* cubic ZrO2 (space group Fm-3m): PBEsol volume 10.9 Å³ per atom; vs lab value: volume = 11.34 Å³/atom (diffraction)
* Li2TaNbO6 (space group C2), +1% uniaxial strain along [001], other dimensions held: PBEsol mean distance to the nearest neighbour 1.978 Å, shortest distance from O to its first shell of neighbours 1.951 Å, longest distance from O to its first shell of neighbours 2.107 Å
* cubic perovskite lead titanate, initial space group: Pm-3m: PBEsol lowest optical phonon at the zone centre (negative if imaginary) -147.9 cm⁻¹, mean electronic relative permittivity 8.637, long-wavelength refractive index (mean over directions) 2.939, birefringence (extraordinary less ordinary index) 0.000; vs lab value: PbTiO3 (P4mm): electronic permittivity = 6.25, refractive index = 2.6977 (at 589 nm)
* In2Te5 (space group I4/m): PET-OMAD-S (machine-learned potential) formation energy -0.20 eV per atom; vs lab value: In2Te5 (phase not stated): formation enthalpy = -175.3 kJ/mol (298.15 K)
* Ag5CuSn2 (space group Pmm2), -1% biaxial strain in the (100) plane: PBE (remark: doubtful) energy relative to the unstrained cell 0.977 meV/atom
* Cs2 I3 Rb1 (space group I4/mmm), +3% [001] uniaxial strain: PBE+D3(BJ) calculated band gap 3.87 eV
* B1 Ge2 Nb1 (space group R3m): LDA calculated band gap 0.00 eV
* Fe3GeS4O (space group P-6m2), +2.4% biaxial strain in the (0001) plane: PBEsol magnetic moment 1.27 μB per atom
* LaNi4Cu (space group P-6m2), +0.5% uniaxial strain along [0001]: PBEsol (remark: doubtful) magnetic moment 0.09 μB per atom
* Hf1 O8 Zr3 (space group Pmm2), biaxially strained by -1% in the (100) plane: PBEsol longest distance from Zr to its first shell of neighbours 2.088 Å, strain normal to the (100) plane 0.798 %
* As2 Ga1 O8 Sc1 (space group P-4): MACE-MPA-0 (machine-learned potential) volume 19.7 Å³ per atom
* Er1 Ge1 Ni2 (space group Pnma): PBE lattice constant a 7.052 Å, lattice constant b 6.511 Å, lattice constant c 5.457 Å
* Re1 Se4 Sn1 (space group P-6m2): PBE (remark: doubtful: it includes the strain energy of another functional's geometry) formation energy 0.02 eV per atom
* beta-yttrium disilicate: GW (G0W0 from PBEsol) calculated band gap 6.90 eV
* tantalum disulfide, 2D slab, biaxially strained in plane by +1.5%: PBEsol (remark: without LO-TO splitting) highest zone-center phonon 389 cm⁻¹
* As1 Ga3 Sb2 (space group Imm2): PBE lowest optical phonon at the zone centre (negative if imaginary) 55.50 cm⁻¹